Calculated properties

Calculations on a sheet of PbO (lead monoxide) (in-plane strain: +1.5%, biaxial) with PET-OMat-S (machine-learned potential) yield a strain energy Es of 3.148 meV/atom and an average in-plane stress σ2D (+ tensile, − compressive) of 0.783 N/m.
With PW91, we obtain for Sr2InVO6 (Fm-3m) (shear strain of +1.5% between the [110] and [001] directions) a theoretical minimum direct band gap of 1.774 eV.
With r2SCAN, we obtain for Ag2ZnSiH8 (P3m1) (with the lattice vectors of Ag2ZnGeH8) a density of states N(E) averaged over approximately EF ± 0.4 eV of 0.126 states/eV per atom.
Calculations on zincblende cadmium telluride (F-43m) (+0.5% biaxial strain parallel to (110)) with PET-OMAD-S (machine-learned potential) yield a volume per atom of 34 Å^3/atom. When unstrained CdTe (F-43m) is measured, the volume is 34.01 Å³/atom (diffraction).
Calculations on BaFeO3 (Pm-3m) (shear strain of +2.25% between the [001] and [110] directions) with MACE-MPA-0 (machine-learned potential) yield a strain energy Es of 1.673 meV/atom and a tangential stress of 1.824 GPa.
Calculations on LaAgO2 (R-3m) with PBE+D3(BJ) (remark: without LO-TO splitting) yield a highest-frequency Γ mode without LO–TO splitting of 567 cm⁻¹.
Calculations on ZrTiGe2 (Pmmn) with PBEsol yield a density of states N(E) averaged over approximately EF ± 0.2 eV of 0.406 states/eV per atom.
Calculations on Na2AsF (P-6m2) (under an applied pressure of 5 GPa) with PBEsol yield a volume per atom of 18 Å^3/atom.